{"compound": "ordered AlAs0.5P0.5", "space_group": "P2_1/m, monoclinic", "method": "PET-MAD-S 1.6 (machine-learned potential)", "Debye temperature from elastic constants [K]": 425.2}
{"compound": "CrAsSe4", "system": "ultrathin sheet, -1.5% in-plane biaxial strain", "method": "HSEsol", "remark": "doubtful: this k-mesh is coarse for a metal", "workfunction [eV]": 5.79}
{"compound": "Al3La3N2O6", "space_group": "Cm, monoclinic", "system": "uniaxially strained by -3% along [010]", "method": "DFT (PBEsol)", "maximum distance from La to its first-shell neighbors [angstrom]": 2.687, "avg. transverse strain ε_T [%]": 0.850}
{"compound": "Ba-122 (Ba122)", "system": "(001) biaxial strain, ε = +3%", "method": "DFT (PBEsol)", "electronic density of states near the Fermi level (within about 0.2 eV) [states/eV per atom]": 0.506, "ΔE vs. the undeformed cell [meV per atom]": 13.53, "⟨σ_∥⟩ (tension positive) [GPa]": 3.967}
{"compound": "Cu2NCl", "space_group": "C2, monoclinic", "method": "PET-OMat-S (machine-learned potential)", "average volume per atom [A^3/atom]": 14.8}
{"compound": "PbFeO2", "space_group": "P4/mmm", "method": "DFT (PBE)", "electronic density of states near the Fermi level (within about 0.2 eV) [states/eV per atom]": 0.538, "average Fermi velocity [10⁵ m/s]": 3.093, "spin polarization around the Fermi energy [%]": -72.91, "largest local spin magnetic moment μ_spin [μ_B]": 2.781}
{"compound": "InB4Sb5", "space_group": "R3m, rhombohedral", "method": "DFT (PBE)", "ΔE_f [eV per atom]": 0.42}
{"compound": "LaMg4Ba", "space_group": "F-43m, cubic", "method": "PBEsol+SOC", "electronic density of states near the Fermi level (within about 0.2 eV) [states/eV per atom]": 0.917}
{"compound": "ZrNiLi2O4", "space_group": "C2/m, monoclinic", "system": "uniaxially strained by -0.8% along [010]", "method": "DFT (PBE)", "net magnetization [μB per atom]": 0.25}
{"compound": "PtSn4", "space_group": "Ccce", "system": "+3% uniaxial strain along [001], other dimensions held", "method": "DFT (PBE)", "theoretical bandgap [eV]": 0.00, "observed": "unstrained PtSn4 (orthorhombic PtSn4 type, Ccce): band gap = 0 eV (metallic, no gap)"}
{"compound": "ZrSSe", "space_group": "P-3m1, trigonal", "method": "DFT (LDA)", "theoretical E_g (direct) [eV]": 1.011}
{"compound": "Ag (silver)", "method": "DFT (r2SCAN)", "average Fermi velocity [10⁵ m/s]": 14.66, "polycrystalline shear modulus in the Voigt-Reuss-Hill approximation [GPa]": 30.50, "Hill Young's modulus E_H [GPa]": 83.42, "elastic stiffness c11 [GPa]": 126.6, "elastic stiffness c12 [GPa]": 94.13, "elastic stiffness c44 [GPa]": 46.44, "observed": "shear modulus = 30.3 GPa (293 K, isotropic aggregate), Young's modulus = 82.7 GPa (isotropic), C11 = 120 GPa (fcc, single crystal, 298 K), C12 = 91.5 GPa (single crystal, 293 K, ultrasonic), C44 = 46 GPa (single crystal, 300 K)"}
{"compound": "Pt3FeB4", "space_group": "Pm, monoclinic", "system": "fixed FeNi3B4 cell", "method": "DFT (PBEsol)", "Fermi-level density of states [states/eV per atom]": 0.292}
{"compound": "MnGeO3", "space_group": "R-3", "system": "on the lattice of MnSnO3", "method": "DFT (PBEsol)", "hole effective mass (harmonic mean over directions) [mₑ]": 1.907, "largest local spin magnetic moment μ_spin [μ_B]": 4.444, "observed": "unstrained MnGeO3 (R-3): ordered moment = 4.6 μB (for Mn, 4.2 K, time-of-flight neutron powder diffraction)"}
{"compound": "ScIn4GaN6", "space_group": "C2/m", "method": "DFT (PBEsol)", "smallest first-neighbour distance of indium [angstrom]": 2.281, "maximum distance from In to its first-shell neighbors [angstrom]": 2.361}
{"compound": "ZrPCl", "space_group": "P-4m2, tetragonal", "system": "at a pressure of 1 GPa", "method": "DFT (LDA)", "remark": "doubtful", "hole effective mass (harmonic mean over directions) [mₑ]": 0.909}
{"compound": "WSeTe", "space_group": "Pm, monoclinic", "system": "(001) biaxial strain, ε = +1%", "method": "optB88-vdW", "average volume per atom [A^3/atom]": 24.9}
{"compound": "WMoS2Se2", "space_group": "P-6m2", "system": "at 8 GPa", "method": "DFT (LDA)", "average volume per atom [A^3/atom]": 16.4}
{"compound": "TaVO5", "space_group": "I4mm", "method": "DFT (PBEsol)", "ΔE_f [eV per atom]": -2.45}
{"compound": "BiAuLi2", "space_group": "F-43m, cubic", "system": "at a pressure of 2.5 GPa", "method": "DFT (PBEsol)", "electronic density of states near the Fermi level (within about 0.2 eV) [states/eV per atom]": 0.116}
{"compound": "AlTaO4 (aluminum tantalate)", "space_group": "Pnc2, orthorhombic", "method": "DFT (PBEsol)", "theoretical E_g (direct) [eV]": 3.888}
{"compound": "ordered W0.5Mo0.5Te2", "system": "ultrathin sheet", "method": "DFT (PBE)", "CBM depth below vacuum [eV]": 3.67}
{"compound": "ZnPdSr2Si6", "space_group": "Cm, monoclinic", "system": "at a pressure of 20 GPa", "method": "MS2", "electronic density of states near the Fermi level (within about 0.2 eV) [states/eV per atom]": 0.201}
{"compound": "InSbSeTe2", "space_group": "Cm", "method": "hybrid DFT (HSE06)", "theoretical E_g (direct) [eV]": 0.746}